Calculated properties

We ran SevenNet-l3i5 (machine-learned potential) on CrB-type TiB and found that its cell volume per atom is 10.7 Å³/atom. Measurements on TiB (Pnma) find a volume of 10.67 Å³/atom (diffraction).
We ran r²SCAN+rVV10 on LaYNi8Ge2 in #71 and found that its cell volume per atom is 14.0 Å³/atom.
We ran BEEF-vdW on Ti2Ru5Ir in Amm2 and found that its cell volume per atom is 14.4 Å³/atom.
We ran BEEF-vdW on α-MoCl3 in C2/m and found that its cell volume per atom is 24.4 Å³/atom. When it is measured, the volume is 22.22 Å³/atom (diffraction).
We ran vdW-DF-cx on NaRbSe in #129 and found that its cell volume per atom is 33.0 Å³/atom.
We ran PBEsol on MgIn2SnAs4 in #121 (external pressure of 1 GPa) and found that its cell volume per atom is 27.3 Å³/atom.
When Y2PdSn in Amm2 is calculated with HSE06, the cell volume per atom is 25.2 Å³/atom.
When NaZr2PTe2 in #166 is calculated with PBEsol, the cell volume per atom is 23.6 Å³/atom.